First-principles data

Co-Pt-Cu compound CoPtCu (space group I4mm), (100) face, 4.0 Å thick film by LDA => total magnetic moment per atom 0.71 μB/atom
magnesium zinc cadmium selenide (Mg₃Zn₂Cd₄Se₉) (space group Cm) by PBEsol => average electron effective mass 0.10 m₀
Pt2S3Se, neutral S vacancy (site 1 of 3) in a sheet, 36-atom cell, from the pure elements by r²SCAN => formation energy 2.09 eV
platinum silver oxide (PtAgO₂) (space group P2/m) by MACE-MPA-0 (machine-learned potential) => isotropic shear modulus μ (Hill approximation) 28.55 GPa, modulus of elasticity (Hill average) 77.61 GPa, ν_VRH 0.359, isotropic aggregate VP 3.643 km/s, aggregate shear-wave velocity VS 1.707 km/s, Debye characteristic temperature from elastic data 236.3 K
Al7 As3 P4 (space group R3) by PET-MAD-S 1.6 (machine-learned potential) => bulk modulus B0 74 GPa
Ti-W-Cu-Al compound Ti₂WCuAl₈ (space group Amm2), mercury at the aluminum position (next to 6 Al, 2 Cu, 2 Ti and 2 W), 1 of 24 replaced by r2SCAN+SOC => N(E) within ~0.4 eV of EF 0.387 states/eV per atom
lithium aluminum selenide (space group I4̄2d), (110) face, 4.1 Å thick film by HSE06 => theoretical band gap 4.07 eV [expt.: bulk LiAlSe2 (Pna21): band gap 3.6 eV (powder, optical band gap)]
Ti4AuZnC2 (space group P-6m2), B substituting for C, 1 in 8 by r²SCAN => unit cell dimension a 3.064 Å, cell parameter along the c axis 13.65 Å, mean distance between the dopant and its 6 nearest neighbours 2.159 Å, ΔV/V (per-atom volumes) 0.823 %
C1b MnRhSb, (110) face, 10.6 Å thick film by r²SCAN => mean nearest-neighbor separation 2.585 Å, distance between the top and bottom atomic planes of the slab 8.703 Å, minimum nearest-neighbour distance 2.526 Å
tin germanide (Sn₃Ge₅) (space group Fmm2), silicon at the germanium position (site 2 of 3), 1 of 20 replaced by PET-OMat-S (machine-learned potential) => energy of substitution 0.21 eV
aluminum indium arsenide (Al₅InAs₆) (space group P31m) by HSE06 => theoretical band gap 2.25 eV
Fr-K-Au-Bi compound FrK₂Au₃Bi₂ (space group R3̄m) by GAM => bulk modulus B0 14 GPa
Ti-Pd-Zn compound TiPd₂Zn₃ (space group P4mm) by r²SCAN => N(E) within ~0.4 eV of EF 0.472 states/eV per atom, electron spin polarization in an energy window around EF 5.86 %, largest atomic spin magnetic moment 0.525 μ_B
Ca-Mg-In compound Ca₃Mg₂In₃ (space group Immm), (010) face, 12.3 Å thick film by HSE12s => theoretical band gap 0.00 eV
Ge4 S2 Se1 Te1 (space group R3m), (112̄0) face, 7.8 Å thick film by HSE06 => IP 5.28 eV
gallium aluminum arsenide (Ga₂AlAs₃) (space group Cc) by MACE-MPA-0 (machine-learned potential) => lowest ω_opt(Γ) (< 0 if imaginary) 69.62 1/cm
Pt-Cu-Al compound Pt₂Cu₃Al₄ (space group P2/m) by r²SCAN => N(E) within ~0.4 eV of EF 0.325 states/eV per atom
lanthanum nickel tin silicide (LaNiSnSi) (space group Cmcm), (001) face, 8.6 Å thick film by PBEsol => work function Φ 3.93 eV
S2 Sb1 (space group C2/m), isolated sheet, 2 monolayers by r2SCAN+rVV10 (remark: doubtful) => IP 5.35 eV
Sc-Au-Zn-Al compound ScAuZnAl (space group F4̄3m) by PET-MAD-S 1.6 (machine-learned potential) => isotropic shear modulus μ (Hill approximation) 27.46 GPa, modulus of elasticity (Hill average) 75.24 GPa, single-crystal elastic constant C11 121.0 GPa, single-crystal elastic constant C12 84.53 GPa, single-crystal elastic constant C44 36.13 GPa, ν_VRH 0.370
indium tin telluride (In₄SnTe₅) (space group I4/mmm) by PBEsol => volume 29.6 Å³/atom
Mg-La-Pt-Cu compound Mg₄La₂PtCu (space group Amm2), neutral lanthanum antisite on the magnesium site (next to 2 Cu, 5 La, 4 Mg and 1 Pt), 32 atoms per supercell, pure elements as reference by HSE06 (remark: doubtful: it includes the strain energy of another functional's geometry) => formation energy 1.03 eV
zirconium titanium niobium nitride (Zr₃TiNb₂N₆) (space group P1), neutral missing zirconium atom (site 3 of 3), simulation box of 24 atoms by r²SCAN => N(E) within ~0.4 eV of EF 0.285 states/eV per atom
Ca-Rh-Cu compound Ca₃RhCu (space group Pmmn) by HSE06 (remark: doubtful: it includes the strain energy of another functional's geometry) => E_form -0.24 eV per atom